Computed values

compound  symmetry  case  method  remark  highest Γ-point phonon frequency [cm-1]  experiment
tetragonal Al₅P₂As₂Sb  I-4m2, No. 119  -  GFN1-xTB (tight binding)  without LO-TO splitting  425  -
rhombohedral InGa₂BAs₄  R3m, No. 160  biaxial ε_∥ = -1.6%, (0001) plane  PET-MAD-S 1.6 (machine-learned potential)  without LO-TO splitting  622  -
cubic NiLi₇  Fm-3m, No. 225  -  SevenNet-l3i5 (machine-learned potential)  without LO-TO splitting  465  -
monoclinic C₆N₄  P2₁/c, No. 14  pressure: 0.5 GPa  PET-OMat-S+D3(BJ) (machine-learned potential)  without LO-TO splitting  2280  -
rhombohedral Al₃Ga₂As₅  R3m, No. 160  -  GFN1-xTB (tight binding)  without LO-TO splitting  358  -
ZrAgNi4  F-43m  -  DFT-PBEsol  without LO-TO splitting  373  -
monoclinic WMo₂STe₃Se₂  Cm, No. 8  biaxial ε_∥ = -3%, (001) plane  r2SCAN+rVV10  without LO-TO splitting  390  -
tetragonal BaPtCd₃  I4mm, No. 107  -  SevenNet-l3i5 (machine-learned potential)  without LO-TO splitting  144  -
Ti2Pt2Cu2InAl  P-4m2  -  PET-OMat-S (machine-learned potential)  without LO-TO splitting  298  -
trigonal SrRu₂O₆  P-31m, No. 162  -  DFT-PBEsol  without LO-TO splitting  653  highest zone-centre phonon = 632.5 cm⁻¹ (layered hexagonal, Ru honeycomb, powder, 300 K, polarized Raman)
trigonal RbPbIrH₆  P3m1, No. 156  -  PET-OMAD-S (machine-learned potential)  without LO-TO splitting  2042  -
MgSc2Te4  R-3m  -  HSE06+D3  without LO-TO splitting  273  -
orthorhombic Cu₂HgSiSe₂Te₂  Fmm2, No. 42  -  PET-OMAD-S (machine-learned potential)  without LO-TO splitting  370  -
RaSr2Se3  P-3m1  -  DFT-r2SCAN  without LO-TO splitting  178  -
monoclinic K₃AlGa₂O₆  C2/m, No. 12  -  DFT-PBEsol  without LO-TO splitting  561  -
cubic FeCo₃Mn₄  Im-3m, No. 229  -  DFT-r2SCAN  doubtful; without LO-TO splitting  318  -
orthorhombic ZrBiSe  Immm, No. 71  using the ZrSbSe cell parameters  MACE-MPA-0 (machine-learned potential)  without LO-TO splitting  223  -
trigonal Sn₂Ge₃C  P3m1, No. 156  -  MACE-MPA-0 (machine-learned potential)  without LO-TO splitting  463  -
IrSnSe4  C2/m  -  vdW-DF-cx  without LO-TO splitting  213  -
K2PdClBr3  Amm2  -  DFT-r2SCAN  without LO-TO splitting  295  -
orthorhombic MgPd₅  Cmmm, No. 65  pressure: 4.5 GPa  DFT-r2SCAN  without LO-TO splitting  274  -
monoclinic SnPtS₃Se  Cm, No. 8  ε_[001] = +1%, uniaxial  HSE06+D3(BJ)  without LO-TO splitting  347  -
HgIn4Sb4S  R3m  +2% uniaxial strain along [1-100], other dimensions held  DFT-r2SCAN  without LO-TO splitting  298  -
wurtzite InSb  P6₃mc, No. 186  strained +1.8% in shear between [1-100] and [0001]  rev-vdW-DF2  without LO-TO splitting  168  unstrained InSb (F-43m): highest zone-centre phonon = 179.5 cm⁻¹ (300 K, THz-TDS and far-FTIR reflectivity)